Calculations on rock-salt PbTe with PET-MAD-S 1.6 (machine-learned potential) (remark: without LO-TO splitting) yield a highest optical phonon frequency at Γ of 35 cm-1. In the lab, PbTe (Fm-3m) shows a highest zone-centre phonon of 25.81 cm⁻¹ (rocksalt, single crystal, 100 K, inelastic neutron scattering). With PBE, we obtain for Ge2 Ni1 Ta1 [I4/mmm] (remark: doubtful: it includes the strain energy of another functional's geometry) a formation energy from the elements of 0.1 eV per atom.